La5Si3 (space group I4/mcm) by RPBE -> ΔHf -0.59 eV per atom
corundum-type Mg₄Nb₂O₉ by r2SCAN+rVV10 -> mean atomic volume 10.7 Å3/atom [expt.: volume 10.79 Å³/atom (diffraction)]
cubic Laves phase ZrV₂ by vdW-DF-cx -> cell parameter a 7.266 angstrom [expt.: a = 7.44 Å (C15, X-ray diffraction)]
tellurobismuthite (Bi₂Te₃) by r2SCAN+D4 (remark: the highest polar mode's) -> TO phonon wavenumber at the Brillouin zone centre 136 cm^-1
B2 RhAl (space group Pm-3m) by r²SCAN -> mean atomic volume 13.3 Å3/atom
Heusler Co₂FeGa by vdW-DF3-opt2 -> local spin moment on Co 1.20 μB, local spin moment on Fe 2.75 μB
rock-salt NaBr by PET-OMATPES (a learned potential that was trained on r2SCAN), at its own relaxed structure and not DFT's -> mean atomic volume 26.0 Å3/atom [expt.: volume 26.64 Å³/atom (diffraction)]
CsBi₄Te₆ (space group C2/m) by GGA-PBE -> ΔHf -0.38 eV per atom
zinc-blende CuCl (space group F-43m) by rev-vdW-DF2 -> ΔHf -0.51 eV per atom [expt.: formation enthalpy -137.2 kJ/mol]
pyrite-type OsTe₂ by HSE -> theoretical minimum vertical gap between the valence and conduction bands 0.66 eV
CsPbI₂Br (space group Pnma) by HSE06, corrected for spin-orbit coupling -> theoretical VBM–CBM gap 1.33 eV
InF₃ (space group R-3c), at the r2SCAN geometry by G₀W₀@r2SCAN -> theoretical VBM–CBM gap 8.54 eV [expt.: band gap 8.2 eV]
BaCoF₄ (space group Cmc2₁) by PBE0 -> cell parameter a 4.181 angstrom, unit-cell edge length b 14.794 angstrom, cell length c 5.910 angstrom [expt.: a = 4.21 Å (on the paper's own axes)]
Ni3Sn-type LaAl3 (space group P63/mmc) by GGA-PBE -> mean atomic volume 22.4 Å3/atom
Ba5Nb4O15 (space group P-3m1), on the r2SCAN structure by an optimally tuned hybrid with spin-orbit coupling -> theoretical minimum vertical gap between the valence and conduction bands 4.68 eV [expt.: smallest direct gap 3.9 eV (powder, diffuse reflectance)]
RbInS₂ (space group C2/c) by GGA-PBEsol -> cell parameter a 11.077 angstrom, unit-cell edge length b 11.077 angstrom, cell length c 15.558 angstrom, β 100.33 ° [expt.: a = 11.065, b = 11.064, c = 15.58 Å (single crystal, 153 K, single-crystal X-ray diffraction, on the paper's own axes)]